rhombohedral ZrSn3S8 (R-3m), +1.5% isotropic strain within the (0001) plane by GGA-PBE → V/N 25.1 Å³ per atom
α-Sn (Fd-3m), +1.5% biaxial strain in the (001) plane by r²SCAN → V/N 36.0 Å³ per atom; vs experiment: unstrained Sn (Fd-3m): volume 34.19 Å³/atom (diffraction)